{"formula": "In2GaAl3N6", "sg": "R3", "xc": "GW (G₀W₀@r2SCAN)", "calculated width of the largest electronic gap close to EF [eV]": 2.747, "calculated HOMO-LUMO gap [eV]": 2.747}
{"formula": "Si6C5Ge", "sg": "C222", "case": "neutral Si vacancy (4-fold site), 48-atom cell", "xc": "evGW@r2SCAN", "remark": "doubtful: the step to a band edge, which was taken from another method's bands, may not hold here", "calculated width of the largest electronic gap close to EF [eV]": 0.557, "calculated HOMO-LUMO gap [eV]": 0.557}
{"formula": "barium thallium chromium oxide BaTl2Cr2O8", "sg": "R-3m", "case": "neutral O self-interstitial (O_i), 26-site supercell", "xc": "r2SCANh", "remark": "doubtful", "calculated width of the largest electronic gap close to EF [eV]": 1.909}
{"formula": "ZnCd5S4Se2", "sg": "Pmm2", "case": "neutral vacant Cd site (Va_Cd) (next to 3 S and 1 Se), 24-site supercell", "xc": "r2SCAN+D3(BJ)", "remark": "doubtful: the moment doesn't fit the electron count, so bands are partly filled on this k-mesh", "calculated width of the largest electronic gap close to EF [eV]": 1.347, "calculated HOMO-LUMO gap [eV]": 0.000}
{"formula": "Al2In2PAs3", "sg": "P3m1", "case": "neutral antisite As on the In sublattice (As_In) (site 2 of 2), 32-site supercell", "xc": "BLYP", "calculated width of the largest electronic gap close to EF [eV]": 0.397, "calculated HOMO-LUMO gap [eV]": 0.397}
{"formula": "ferroelectric LN", "sg": "R3c", "experiment": "band gap 3.76 eV (powder, diffuse reflectance)", "xc": "evGW0@PBEsol", "calculated width of the largest electronic gap close to EF [eV]": 5.674, "calculated HOMO-LUMO gap [eV]": 5.674}
{"formula": "germanium(IV) nitride (Ge3N4)", "sg": "I41/amd", "case": "substitutional B on the Ge site (B_Ge) (4-fold site), substituted fraction x = 1/12", "xc": "PBEsol", "calculated width of the largest electronic gap close to EF [eV]": 2.043, "calculated HOMO-LUMO gap [eV]": 0.000}
{"formula": "strontium gallium arsenide Sr3Ga2As4", "sg": "C2/c", "case": "neutral vacant Ga site (Va_Ga), 36-site supercell", "xc": "evGW0@r2SCAN", "calculated width of the largest electronic gap close to EF [eV]": 0.644}
{"formula": "silicon dioxide (SiO2)", "sg": "C2/m", "case": "substitutional Se on the O site (Se_O) (site 2 of 8), substituted fraction x = 1/24", "experiment": "undoped SiO2 (quartz, P3121): band gap 9.0 eV (approximate)", "xc": "GW (G₀W₀@r2SCAN)", "calculated width of the largest electronic gap close to EF [eV]": 7.375, "calculated HOMO-LUMO gap [eV]": 7.375}
{"formula": "KScSe2", "sg": "R-3m", "case": "neutral Se interstitial, 28-atom cell", "xc": "r²SCAN", "calculated width of the largest electronic gap close to EF [eV]": 1.941, "calculated HOMO-LUMO gap [eV]": 1.941}
{"formula": "PbSn5SiO8", "sg": "P-4m2", "case": "middle one of the dopant pairs", "xc": "HSE06", "calculated width of the largest electronic gap close to EF [eV]": 2.050, "calculated HOMO-LUMO gap [eV]": 2.050}
{"formula": "Zn2Pb3S2Te3", "sg": "Cm", "case": "neutral vacant Te site (Va_Te) (site 2 of 3), 30-site supercell", "xc": "vdW-DF-cx", "calculated width of the largest electronic gap close to EF [eV]": 0.444, "calculated HOMO-LUMO gap [eV]": 0.444}
{"formula": "indium(III) sulfide (In2S3)", "sg": "Pbam", "experiment": "In2S3 (β, I41/amd): band gap 2.0 eV", "xc": "HSEsol", "calculated width of the largest electronic gap close to EF [eV]": 2.017, "calculated HOMO-LUMO gap [eV]": 2.017}
{"formula": "Sn3Ge3STe5", "sg": "P1", "case": "neutral vacant Ge site (Va_Ge) (next to 2 S and 4 Te), 24-site supercell", "xc": "HSE06", "calculated width of the largest electronic gap close to EF [eV]": 0.435, "calculated HOMO-LUMO gap [eV]": 0.000}
{"formula": "bismuth(III) telluride (Bi2Te3)", "case": "neutral vacant Bi site (Va_Bi) (5-fold site) in a sheet, 30-site supercell", "xc": "HSE06", "calculated width of the largest electronic gap close to EF [eV]": 1.013, "calculated HOMO-LUMO gap [eV]": 1.013, "total magnetic moment per cell [μB]": 1, "maximum site-projected spin moment [μB]": 0.381}
{"formula": "Al3GaP2Sb2", "sg": "Amm2", "case": "substitutional In on the Ga site (In_Ga), substituted fraction x = 1/4", "xc": "SCAN0", "calculated width of the largest electronic gap close to EF [eV]": 1.799, "calculated HOMO-LUMO gap [eV]": 1.799}
{"formula": "double perovskite La2MgGeO6", "case": "substitutional Ni on the Ge site (Ni_Ge), substituted fraction x = 1/4", "xc": "HSE06", "remark": "doubtful", "calculated width of the largest electronic gap close to EF [eV]": 3.509}
{"formula": "YInO3", "sg": "Pnma", "case": "Ga substituting for In, 25% Ga", "experiment": "undoped YInO3 (P63cm): band gap 3.8 eV (powder, diffuse reflectance edge)", "xc": "LDA", "calculated width of the largest electronic gap close to EF [eV]": 2.803, "calculated HOMO-LUMO gap [eV]": 2.803}
{"formula": "Ag2CdGeS4", "sg": "I-42m", "experiment": "Ag2CdGeS4 (orthorhombic, Pna2_1, Pna21): band gap 2.32 eV", "xc": "DD-RSH-CAM", "calculated width of the largest electronic gap close to EF [eV]": 2.125, "calculated HOMO-LUMO gap [eV]": 2.125}
{"formula": "CdHg7S4Se4", "sg": "Pm", "case": "neutral S-on-Se antisite (site 1 of 4), 32-atom cell", "xc": "HISS", "calculated width of the largest electronic gap close to EF [eV]": 0.603, "calculated HOMO-LUMO gap [eV]": 0.603}
{"formula": "Cd8S4SeTe3", "sg": "P1", "xc": "mBEEF", "calculated width of the largest electronic gap close to EF [eV]": 0.732, "calculated HOMO-LUMO gap [eV]": 0.732}
{"formula": "monocalcium aluminate (CaAl2O4)", "sg": "P21/m", "xc": "HISS", "calculated width of the largest electronic gap close to EF [eV]": 7.869, "calculated HOMO-LUMO gap [eV]": 7.869}
{"formula": "Fr2LiInCl6", "sg": "Fm-3m", "case": "Si substituting for In, 1 in 4", "xc": "B3PW91", "calculated width of the largest electronic gap close to EF [eV]": 2.650, "calculated HOMO-LUMO gap [eV]": 1.263, "total magnetic moment per cell [μB]": 1, "maximum site-projected spin moment [μB]": 0.281}
{"formula": "SrLa2S2F4", "sg": "I4/mmm", "case": "Te substituting for S, 1 in 8", "xc": "DD-r2SCANH", "calculated width of the largest electronic gap close to EF [eV]": 3.238, "calculated HOMO-LUMO gap [eV]": 3.238}